Computed values

Calculations on Sb3GaS4Te2 [Cm] (with the lattice vectors of In3GaS4Te2) with r2SCAN (remark: without LO-TO splitting) yield a highest phonon wavenumber at q = 0 (without LO–TO splitting) of 364 cm⁻¹.
With MACE-MPA-0 (machine-learned potential), we obtain for BiCuRb2 [Cmcm] (remark: without LO-TO splitting) a highest phonon wavenumber at q = 0 (without LO–TO splitting) of 192 cm⁻¹.
With PET-OMat-S (machine-learned potential), we obtain for Al5PN2Sb2 [Imm2] (remark: without LO-TO splitting) a highest phonon wavenumber at q = 0 (without LO–TO splitting) of 573 cm⁻¹.
Calculations on PtPdSr2 [R3m] (with the lattice vectors of Sr2PdCu) with HSE06 (remark: without LO-TO splitting) yield a highest phonon wavenumber at q = 0 (without LO–TO splitting) of 202 cm⁻¹.
Calculations on CaFe2O4-type Sc2SrO4 with r2SCAN (remark: without LO-TO splitting) yield a highest phonon wavenumber at q = 0 (without LO–TO splitting) of 645 cm⁻¹.
Calculations on AgYSSe [Cmm2] (+1.5% axial strain in the [010] direction) with PBEsol (remark: without LO-TO splitting) yield a highest phonon wavenumber at q = 0 (without LO–TO splitting) of 303 cm⁻¹.
With LDA, we obtain for Al2GaMn [I4/mmm] (remark: without LO-TO splitting) a highest phonon wavenumber at q = 0 (without LO–TO splitting) of 393 cm⁻¹.
Calculations on SrO4Br2 [Ccce] (on the lattice of SrO4Cl2) with rVV10 (remark: without LO-TO splitting) yield a highest phonon wavenumber at q = 0 (without LO–TO splitting) of 700 cm⁻¹.
With PBEsol, we obtain for Ta2Au [P4/nmm] (remark: without LO-TO splitting) a highest phonon wavenumber at q = 0 (without LO–TO splitting) of 184 cm⁻¹.
Calculations on NiB4 [R-3m] (+2% biaxial strain in the (0001) plane) with MACE-MPA-0 (machine-learned potential) (remark: without LO-TO splitting) yield a highest phonon wavenumber at q = 0 (without LO–TO splitting) of 737 cm⁻¹.
With SevenNet-l3i5 (machine-learned potential), we obtain for In6SbPTe4 [C2/m] (remark: without LO-TO splitting) a highest phonon wavenumber at q = 0 (without LO–TO splitting) of 184 cm⁻¹.
With PBEsol, we obtain for Pd2SrSiAs [I4mm] (with the lattice vectors of SrPd2SiP) (remark: without LO-TO splitting) a highest phonon wavenumber at q = 0 (without LO–TO splitting) of 367 cm⁻¹.
With PBEsol, we obtain for Al2CaTe4 [P4/nbm] (under biaxial strain of +1% in the (001) plane, other dimensions fixed) (remark: without LO-TO splitting) a highest phonon wavenumber at q = 0 (without LO–TO splitting) of 361 cm⁻¹.
With r2SCAN, we obtain for HgBaAsH [P4/nmm] (under biaxial strain of -1.5% in the (001) plane, other dimensions fixed) (remark: without LO-TO splitting) a highest phonon wavenumber at q = 0 (without LO–TO splitting) of 797 cm⁻¹.
Calculations on Sn2Pb2SSe3 [Pmm2] (-0.75% axial strain in the [010] direction) with BEEF-vdW (remark: without LO-TO splitting) yield a highest phonon wavenumber at q = 0 (without LO–TO splitting) of 184 cm⁻¹.
Experimentally, unstrained ZrO2 (tetragonal, P42/nmc) has a highest zone-centre phonon of 648 cm⁻¹ (powder, Raman spectroscopy). Calculations on ZrO2 [P42/nmc] (-2% biaxial strain in the (100) plane) with PBEsol (remark: without LO-TO splitting) yield a highest phonon wavenumber at q = 0 (without LO–TO splitting) of 672 cm⁻¹.
Calculations on Rh4Fe [I4/m] with PBEsol (remark: not the ground state; without LO-TO splitting) yield a highest phonon wavenumber at q = 0 (without LO–TO splitting) of 235 cm⁻¹.
Calculations on KNaCu2Te2 [P-3m1] with PBEsol (remark: without LO-TO splitting) yield a highest phonon wavenumber at q = 0 (without LO–TO splitting) of 190 cm⁻¹.
With PBEsol, we obtain for AlCo3Mn2 [Cmmm] (remark: without LO-TO splitting) a highest phonon wavenumber at q = 0 (without LO–TO splitting) of 383 cm⁻¹.
Calculations on W2TiCN2 [Cm] with PBEsol (remark: without LO-TO splitting) yield a highest phonon wavenumber at q = 0 (without LO–TO splitting) of 719 cm⁻¹.
With r²SCAN+D3(BJ), we obtain for SrBaRbO6I [R3] (remark: doubtful; without LO-TO splitting) a highest phonon wavenumber at q = 0 (without LO–TO splitting) of 705 cm⁻¹.
Calculations on Na3VS3Se [R3m] with r2SCAN (remark: without LO-TO splitting) yield a highest phonon wavenumber at q = 0 (without LO–TO splitting) of 487 cm⁻¹.
Calculations on VSrF6 [R-3m] ((11-20)-plane biaxial strain: +1%) with r2SCAN (remark: doubtful: the cells may differ in a second way, such as a distortion that only some of them made, so their differences needn't come from the stated change; without LO-TO splitting) yield a highest phonon wavenumber at q = 0 (without LO–TO splitting) of 634 cm⁻¹.
Calculations on KPF6 [R-3] with r2SCAN (remark: without LO-TO splitting) yield a highest phonon wavenumber at q = 0 (without LO–TO splitting) of 805 cm⁻¹.
Calculations on ZrTe2 [P63mc] with r²SCAN+D3(BJ) (remark: without LO-TO splitting) yield a highest phonon wavenumber at q = 0 (without LO–TO splitting) of 223 cm⁻¹.
With SevenNet-0 (machine-learned potential), we obtain for GeTiO4 [Cc] ((100)-plane biaxial strain: -2%) (remark: without LO-TO splitting) a highest phonon wavenumber at q = 0 (without LO–TO splitting) of 980 cm⁻¹.
With PET-OMAD-S+D3(BJ) (machine-learned potential), we obtain for Bi3S3O2 [I4/mmm] (+1.5% uniaxial strain along [100]) (remark: without LO-TO splitting) a highest phonon wavenumber at q = 0 (without LO–TO splitting) of 526 cm⁻¹.
Calculations on Al4NSb3 [I-42m] (+4.5% axial strain in the [110] direction) with PBEsol (remark: without LO-TO splitting) yield a highest phonon wavenumber at q = 0 (without LO–TO splitting) of 553 cm⁻¹.
Calculations on Ag2Cu2MgSr [P-3m1] with HSE12s (remark: without LO-TO splitting) yield a highest phonon wavenumber at q = 0 (without LO–TO splitting) of 192 cm⁻¹.
Calculations on Ga2PdPtSr [I-4m2] with PET-OMAD-S (machine-learned potential) (remark: doubtful: it relaxed to a cell whose proportions differ from the given one's by over 8%; without LO-TO splitting) yield a highest phonon wavenumber at q = 0 (without LO–TO splitting) of 209 cm⁻¹.
With PBEsol, we obtain for Tl2ZrF6 [P-3m1] (+3% biaxial strain in the (0001) plane, other dimensions held) (remark: without LO-TO splitting) a highest phonon wavenumber at q = 0 (without LO–TO splitting) of 558 cm⁻¹.
As measured, unstrained FeGe (cubic B20, P213) has a highest zone-centre phonon of 290 cm⁻¹ (single crystal, far-infrared reflectivity). Calculations on hexagonal FeGe [P6/mmm] (-2.4% uniaxial strain along [1-100]) with PET-OMat-S (machine-learned potential) (remark: without LO-TO splitting) yield a highest phonon wavenumber at q = 0 (without LO–TO splitting) of 324 cm⁻¹.